Simulation summary

Ag2 Al3 Au1 Zr3 (space group P-62m); DFT (PBEsol); volume 18.3 Å³ per atom
Al1 As5 In4 (space group Imm2); r2SCAN meta-GGA; volume 27.2 Å³ per atom
Pt2 Te1 (space group P6_3/mmc); rev-vdW-DF2; volume 20.2 Å³ per atom
rock salt indium monotelluride; r2SCAN meta-GGA; volume 30.3 Å³ per atom [observed: volume 29.22 Å³/atom (diffraction)]
Al1 V1 Zn2 (space group P4/mmm); HISS+SOC; volume 13.7 Å³ per atom
Rb3TaS2Se2 (space group Fmm2); PET-OMAD-S (machine-learned potential); volume 33.5 Å³ per atom
Nb5 S6 Ta1 (space group P-31m), +3% (0001) biaxial strain; TM; volume 15.8 Å³ per atom
Ba6 S6 Se2 Zr1 (space group Fm-3m); DFT (PBEsol); volume 32.9 Å³ per atom
Co2 Cu1 Y2 (space group Immm); DFT (PBEsol); volume 17.0 Å³ per atom
Mg1 S1 Se1 Zn1 (space group P1), +1.2% (001) biaxial strain; PET-MAD-S 1.6 (machine-learned potential); volume 22.6 Å³ per atom
Ga2 Mg1 Ni2 Y1 (space group C2/m); HSE06 hybrid DFT; volume 16.8 Å³ per atom
Mo1 V2 (space group I4_1/amd); HSE06 hybrid DFT; volume 13.9 Å³ per atom
silver oxide (space group Fm-3m); MACE-MPA-0 (machine-learned potential); volume 15.9 Å³ per atom [observed: Ag2O (Pn-3m): volume 17.50 Å³/atom (diffraction)]
Zn2SCl2 (space group P-3m1); r2SCAN+D3(BJ); volume 19.0 Å³ per atom
Cu1 Rh1 Zr4 (space group Cmmm); WC; volume 18.8 Å³ per atom
Re4 S4 Se1 Te3 (space group R3m), +0.5% (0001) biaxial strain; rev-vdW-DF2; volume 21.3 Å³ per atom
Au1 Pd3 (space group I4/mmm); HSE06 hybrid DFT; volume 15.6 Å³ per atom
La4 Se3 Sn1 (space group I4/mmm), under uniaxial strain of -0.8% in the [100] direction; r2SCAN meta-GGA; volume 30.3 Å³ per atom
CaPdRuGe2 (space group I-4m2); r2SCAN meta-GGA; volume 18.2 Å³ per atom
Ag1 Al2 Au1 (space group P4/mmm); r2SCAN meta-GGA; volume 16.3 Å³ per atom
In4GaP4Sb (space group Imm2); r2SCAN meta-GGA; volume 26.3 Å³ per atom
C4 Si2 Ti1 V1 (space group Pm); AM05; volume 11.3 Å³ per atom
Ag1 Er2 Pd1 (space group P4/mmm); DFT (PBEsol); volume 21.6 Å³ per atom
In5 P4 Sb1 (space group I-4); GFN1-xTB (tight binding); volume 27.8 Å³ per atom
rock salt barium oxide, under uniaxial strain of +1.6% in the [001] direction; HSE06 hybrid DFT; volume 21.3 Å³ per atom
K1 La1 O6 Ti2 (space group C2/m); MACE-MPA-0 (machine-learned potential); volume 17.2 Å³ per atom
η-Hf3N2 (space group R-3m), pressurized to 4.5 GPa; DFT (PBEsol); volume 13.4 Å³ per atom
Co1 Mn1 Ru1 Sn1 (space group Pmmm); HSEsol; volume 14.5 Å³ per atom
Se1 Te7 Zn8 (space group P3m1); HSE06 hybrid DFT; volume 28.3 Å³ per atom
Bi4S3SeTe2 (space group R3m); HSE06+D3(BJ); volume 27.5 Å³ per atom
Al5 As2 In1 N4 (space group R3), +2.4% (0001) biaxial strain; r2SCAN meta-GGA; volume 16.3 Å³ per atom
Ga2MoWO8F2 (space group P-4m2); DFT (PBEsol); volume 13.1 Å³ per atom